Calculated properties

NiSe₄Y₅ [I4/m]
functional: PBEsol
N(E) within ~0.2 eV of E_F: 0.660 states/eV per atom
polycrystalline shear modulus in the Voigt-Reuss-Hill approximation: 42.60 GPa
Young's modulus (Voigt–Reuss–Hill average): 108.5 GPa
elastic stiffness c11: 158.5 GPa
elastic stiffness c12: 50.44 GPa
elastic stiffness c13: 29.91 GPa

AgSe₂Y [C2/m], (100) in-plane biaxial strain of -3%
functional: PBEsol
atomic volume: 24 A^3/atom

lanthanum zirconate pyrochlore, (001) in-plane biaxial strain of -1%
functional: CHGNet 0.3.0 (machine-learned potential)
atomic volume: 15 A^3/atom
measured: unstrained La2Zr2O7 (Fd-3m): volume = 14.26 Å³/atom (diffraction)

AgAs₂Rb₅ [R3̄m]
functional: LMBJ
computed smallest valence-to-conduction band gap at the same k-point: 1.997 eV

MnGe4Se5 [I4]
functional: PBEsol+U+SOC
remark: not the ground state
computed bandgap energy: 0.2 eV

La8P3NS3 [R-3m], +1% biaxial strain in the (10-10) plane
functional: PBEsol
atomic volume: 27 A^3/atom

FeNiSb₂Zr₄ [Pm], at the lattice parameters of Zr₄FeNiAs₂
functional: LDA
N(E) within ~0.2 eV of E_F: 0.794 states/eV per atom

V2MoO8 [C2/m]
functional: PET-OMAD-S (machine-learned potential)
atomic volume: 12 A^3/atom
measured: V2MoO8 (Cmm2): volume = 13.18 Å³/atom (diffraction)

brannerite-type zinc metavanadate
functional: PBEsol
atomic volume: 11 A^3/atom
measured: ZnV2O6 (C2): volume = 11.07 Å³/atom (diffraction)

MoNi₃ [R3̄m]
functional: EAM (force field)
atomic volume: 12 A^3/atom
measured: MoNi3 (Pmmn): volume = 11.90 Å³/atom (diffraction)

AsBrCl₂Mn₃ [Pm], (010) in-plane biaxial strain of -0.5%
functional: PBEsol
N(E) within ~0.2 eV of E_F: 0.661 states/eV per atom
degree of spin polarisation around E_F: -88.38 %
maximum local spin moment: 4.301 μ_B

ReSe₃TeV [Pm]
functional: r2SCAN+D3(BJ)
ρ_calc: 7.782 g/cc
average distance from each atom to its closest neighbor: 2.512 Å
cell length a: 5.977 Å
cell length b: 3.284 Å
unit-cell parameter c: 6.542 Å
lattice angle β of the conventional cell: 90.26 deg